Calculated properties

At the DFT (PBE) level, tetragonal Fe<sub>4</sub>NiB<sub>2</sub>As (I4/mcm) shows a length of lattice vector a of 5.492 Å and a c lattice constant of 10.61 Å.
At the DFT (PBEsol) level, B2 NiAl (Pm-3m) (+1% uniaxial strain along [111]) shows a length of lattice vector a of 2.868 Å, a density of 6.029 g/cm3, an average nearest-neighbor distance of 2.477 Å, a shortest Ni–neighbor distance in the first coordination shell of 2.477 Å, a d<sub>max</sub> from Ni to its first coordination shell of 2.504 Å and a ⟨ε<sub>⊥</sub>⟩ of -0.201 %. Experimentally, unstrained NiAl (Pm-3m) has a = 2.887 Å (298 K) and a density of 5.86 g/cm³.
At the r²SCAN+D3(BJ) level, demicheleite-(Cl) (BiSCl) (-0.5% biaxial strain in the (001) plane) shows a length of lattice vector a of 7.770 Å, a b of 3.968 Å, a c lattice constant of 10.01 Å, a density of 5.954 g/cm3, an average nearest-neighbor distance of 2.714 Å and a shortest Cl–neighbor distance in the first coordination shell of 2.910 Å. Measurements on BiSCl (Pnma) find a = 7.7, b = 4, c = 9.87 Å (diffraction, on the paper's own axes). Measurements on unstrained BiSCl (Pnma) find a density of 6.04 g/cm³ (298 K, X-ray).
At the PBE+U level, rhombohedral Gd-Ag-Ga-Al compound GdAg<sub>3</sub>Ga<sub>6</sub>Al (R-3c) shows a length of lattice vector a of 8.301 Å and a c lattice constant of 21.09 Å.
At the DFT (PBEsol) level, rhombohedral indium gallium aluminum phosphide (In<sub>2</sub>GaAl<sub>2</sub>P<sub>5</sub>) (R3m) shows a length of lattice vector a of 3.976 Å, a c lattice constant of 48.82 Å, a density of 3.787 g/cm3, an average nearest-neighbor distance of 2.394 Å, a shortest P–neighbor distance in the first coordination shell of 2.348 Å and a d<sub>max</sub> from P to its first coordination shell of 2.544 Å.
At the DFT (PBEsol) level, SrScSn2Si2 (Amm2) (-1.5% biaxial strain in the (001) plane) shows a length of lattice vector a of 6.278 Å, a b of 4.145 Å, a c lattice constant of 10.32 Å, a density of 5.268 g/cm3, an average nearest-neighbor distance of 2.860 Å and a shortest Sn–neighbor distance in the first coordination shell of 2.814 Å.
According to DFT (r2SCAN), Mn2 O8 S1 Se1 (Amm2) has a length of lattice vector a of 6.783 Å, a b of 5.443 Å, a c lattice constant of 8.167 Å, a density of 3.843 g/cm3, an average nearest-neighbor distance of 1.650 Å and a shortest Se–neighbor distance in the first coordination shell of 1.636 Å.
According to DFT (r2SCAN), PtNi2Al3 (Fmm2) has a length of lattice vector a of 4.739 Å, a b of 8.277 Å, a c lattice constant of 8.165 Å, a density of 8.160 g/cm3, an average nearest-neighbor distance of 2.416 Å and a shortest Al–neighbor distance in the first coordination shell of 2.419 Å.
At the DFT (PBE) level, NaFe2O3 (P-3m1) (+1.5% uniaxial strain along [1-100]) (remark: not the ground state) shows a length of lattice vector a of 3.099 Å, a c lattice constant of 7.866 Å, a density of 4.685 g/cm3, an average nearest-neighbor distance of 2.133 Å, a shortest Na–neighbor distance in the first coordination shell of 2.401 Å and a d<sub>max</sub> from Na to its first coordination shell of 2.417 Å. As measured, unstrained NaFe2O3 (P-3m1) has a = 3.047, c = 7.778 Å (diffraction).
At the DFT (PBE) level, monoclinic zirconium titanium oxide (ZrTiO<sub>4</sub>) (P2<sub>1</sub>/m) (-0.75% biaxial strain in the (100) plane) shows a length of lattice vector a of 5.378 Å, a b of 3.434 Å, a c lattice constant of 7.358 Å, a density of 5.082 g/cm3, an average nearest-neighbor distance of 1.971 Å and a shortest O–neighbor distance in the first coordination shell of 1.929 Å. Experimentally, unstrained ZrTiO4 (orthorhombic, Pbcn) has a density of 5.15 g/cm³ (theoretical density from unit cell).
According to DFT (PBE), cubic SrRuO3 (Pm-3m) has a length of lattice vector a of 3.963 Å, a density of 6.315 g/cm3 and an average nearest-neighbor distance of 2.146 Å. Experiment gives SrRuO3 (orthorhombic, Pnma) a density of 6.484 g/cm³.
According to DFT (PBEsol), tetragonal MoB has a length of lattice vector a of 3.104 Å, a c lattice constant of 16.90 Å, a density of 8.711 g/cm3, an average nearest-neighbor distance of 2.084 Å, a shortest B–neighbor distance in the first coordination shell of 1.864 Å and a d<sub>max</sub> from B to its first coordination shell of 1.864 Å. In the lab, MoB (I41/amd) shows a = 3.11, c = 16.95 Å (tetragonal) and a density of 8.8 g/cm³ (α).
According to DFT (PBEsol), hexagonal tantalum gallium phosphide (TaGaP) (P-62m) (+1% uniaxial strain along [0001]) has a length of lattice vector a of 6.894 Å, a c lattice constant of 3.378 Å, a density of 10.09 g/cm3, an average nearest-neighbor distance of 2.581 Å, a shortest P–neighbor distance in the first coordination shell of 2.519 Å and a d<sub>max</sub> from P to its first coordination shell of 2.716 Å.
According to DFT (PBEsol), rhombohedral indium niobium sulfide (InNbS<sub>4</sub>) (R-3m) (at 10 GPa) has a length of lattice vector a of 4.214 Å, a c lattice constant of 20.94 Å, a density of 5.197 g/cm3, an average nearest-neighbor distance of 2.481 Å, a shortest In–neighbor distance in the first coordination shell of 2.655 Å and a d<sub>max</sub> from In to its first coordination shell of 2.655 Å.
At the DFT (PBEsol) level, monoclinic hafnium tantalum niobium carbide (HfTaNb<sub>2</sub>C<sub>4</sub>) (C2/m) (-3% biaxial strain in the (001) plane) shows a length of lattice vector a of 10.21 Å, a b of 3.073 Å, a c lattice constant of 5.588 Å, a density of 11.43 g/cm3, an average nearest-neighbor distance of 2.180 Å and a shortest Nb–neighbor distance in the first coordination shell of 2.170 Å.
According to DFT (PBE), BAlPSb (Pmm2) (remark: doubtful) has a length of lattice vector a of 3.543 Å.
According to DFT (PBEsol), orthorhombic iron germanide (FeGe<sub>2</sub>) (Fmmm) (-2% biaxial strain in the (110) plane) has a length of lattice vector a of 4.785 Å, a b of 8.325 Å, a c lattice constant of 8.082 Å, a density of 8.298 g/cm3, an average nearest-neighbor distance of 2.461 Å and a shortest Fe–neighbor distance in the first coordination shell of 2.393 Å. Measurements on unstrained FeGe2 (tetragonal, I4/mcm) find a density of 7.7 g/cm³.
At the DFT (PBEsol) level, ScInGaN3 (Cm) (+1.6% biaxial strain in the (100) plane) shows a length of lattice vector a of 12.09 Å, a b of 3.447 Å, a c lattice constant of 8.201 Å, a density of 5.444 g/cm3, an average nearest-neighbor distance of 2.036 Å and a shortest Ga–neighbor distance in the first coordination shell of 1.949 Å.
According to DFT (r2SCAN), MgTi4O8 (R-3m) has a length of lattice vector a of 5.986 Å, a c lattice constant of 14.14 Å, a density of 3.903 g/cm3, an average nearest-neighbor distance of 2.002 Å, a shortest Mg–neighbor distance in the first coordination shell of 2.141 Å and a d<sub>max</sub> from Mg to its first coordination shell of 2.141 Å.
According to DFT (PBEsol), orthorhombic Mg-Cu-Zn compound MgCuZn (Imma) (+0.8% biaxial strain in the (001) plane) has a length of lattice vector a of 5.034 Å, a b of 5.080 Å, a c lattice constant of 6.981 Å, a density of 5.701 g/cm3, an average nearest-neighbor distance of 2.628 Å and a shortest Mg–neighbor distance in the first coordination shell of 2.887 Å.
At the DFT (PBEsol) level, monoclinic gallium aluminum indium antimonide (Ga<sub>3</sub>Al<sub>2</sub>InSb<sub>6</sub>) (Cm) (+0.8% uniaxial strain along [100]) shows a length of lattice vector a of 6.267 Å, a b of 16.74 Å, a c lattice constant of 6.223 Å, a density of 6.507 g/cm3, an average nearest-neighbor distance of 2.827 Å and a shortest In–neighbor distance in the first coordination shell of 2.972 Å.
At the DFT (r2SCAN) level, tetragonal WB (-3% uniaxial strain along [110]) shows a length of lattice vector a of 3.090 Å, a c lattice constant of 17.11 Å, a density of 15.84 g/cm3, an average nearest-neighbor distance of 2.065 Å, a shortest B–neighbor distance in the first coordination shell of 1.868 Å and a d<sub>max</sub> from B to its first coordination shell of 1.868 Å. When unstrained WB (α-MoB type, tetragonal, I41/amd) is measured, a = 3.115, c = 16.92 Å. When unstrained WB (δ, tetragonal, I41/amd) is measured, the density is 15.74 g/cm³ (theoretical (X-ray) density).
At the DFT (r2SCAN) level, orthorhombic vanadium tungsten oxide (VWO<sub>5</sub>) (Pmn2<sub>1</sub>) shows a length of lattice vector a of 3.799 Å, a b of 3.913 Å, a c lattice constant of 12.14 Å, a density of 5.791 g/cm3, an average nearest-neighbor distance of 1.785 Å and a shortest W–neighbor distance in the first coordination shell of 1.759 Å.
At the DFT (PBE) level, C14 Laves phase NbFe2 (P63/mmc) shows a length of lattice vector a of 4.799 Å, a c lattice constant of 7.846 Å, a density of 8.682 g/cm3, an average nearest-neighbor distance of 2.528 Å, a shortest Fe–neighbor distance in the first coordination shell of 2.379 Å and a d<sub>max</sub> from Fe to its first coordination shell of 2.421 Å. Experiment gives it a = 4.83, c = 7.88 Å (C14 (MgZn2 type)).
According to DFT-LDA, trigonal indium aluminum gallium nitride (InAl<sub>4</sub>GaN<sub>6</sub>) (P3m1) has a length of lattice vector a of 3.164 Å, a c lattice constant of 15.46 Å, a density of 4.664 g/cm3, an average nearest-neighbor distance of 1.902 Å, a shortest In–neighbor distance in the first coordination shell of 2.048 Å and a d<sub>max</sub> from In to its first coordination shell of 2.167 Å.
At the DFT (PBEsol) level, a nanosheet of Ni<sub>2</sub>PClBr<sub>2</sub> (+1.5% uniaxial strain in its plane, at right angles to a shortest lattice vector) shows a length of lattice vector a of 3.448 Å, a b of 4.721 Å, an average nearest-neighbor distance of 2.319 Å, a thickness between the outermost atoms of 5.176 Å, a shortest Br–neighbor distance in the first coordination shell of 2.376 Å and a d<sub>max</sub> from Br to its first coordination shell of 2.401 Å.
At the DFT (r2SCAN) level, Nb4AlC3 (P63/mmc) (-1.5% biaxial strain in the (11-20) plane) shows a length of lattice vector a of 3.114 Å, a c lattice constant of 23.89 Å, a density of 7.109 g/cm3, an average nearest-neighbor distance of 2.255 Å, a shortest Nb–neighbor distance in the first coordination shell of 2.142 Å and a d<sub>max</sub> from Nb to its first coordination shell of 2.248 Å. In the lab, unstrained Nb4AlC3 (P63/mmc) shows a = 3.13, c = 24.121 Å (powder, X-ray diffraction) and a density of 6.98 g/cm³.
At the PBE+U level, cubic Gd-Ru-Zn compound Gd<sub>5</sub>Ru<sub>3</sub>Zn<sub>2</sub> (I2<sub>1</sub>3) shows a length of lattice vector a of 9.682 Å.
At the DFT (PBEsol) level, orthorhombic tungsten aluminum nitride (W<sub>2</sub>AlN<sub>3</sub>) (Immm) shows a length of lattice vector a of 2.830 Å, a b of 4.149 Å, a c lattice constant of 9.634 Å, a density of 12.82 g/cm3, an average nearest-neighbor distance of 2.029 Å and a shortest W–neighbor distance in the first coordination shell of 2.117 Å.
At the DFT (PBEsol) level, trigonal indium chromium oxide (In<sub>2</sub>CrO<sub>6</sub>) (P-31m) (-3% uniaxial strain along [0001]) shows a length of lattice vector a of 5.253 Å, a c lattice constant of 4.150 Å, a density of 6.323 g/cm3, an average nearest-neighbor distance of 1.907 Å, a shortest O–neighbor distance in the first coordination shell of 1.835 Å and a d<sub>max</sub> from O to its first coordination shell of 1.835 Å.
At the DFT (r2SCAN) level, orthorhombic lead zirconium oxide (PbZrO<sub>3</sub>) (Amm2) shows a length of lattice vector a of 4.137 Å, a b of 5.896 Å, a c lattice constant of 6.023 Å, a density of 7.831 g/cm3 and an average nearest-neighbor distance of 2.101 Å. Experiment gives it a = 4.134, b = 5.89, c = 5.897 Å (diffraction, on the paper's own axes). Experiment gives PbZrO3 (Pbam) a density of 8.3 g/cm³.
At the DFT (PBE) level, tetragonal zirconium niobium carbide (ZrNbC<sub>2</sub>) (P4/mmm) shows a length of lattice vector a of 3.252 Å, a c lattice constant of 4.571 Å, a density of 7.148 g/cm3 and an average nearest-neighbor distance of 2.285 Å.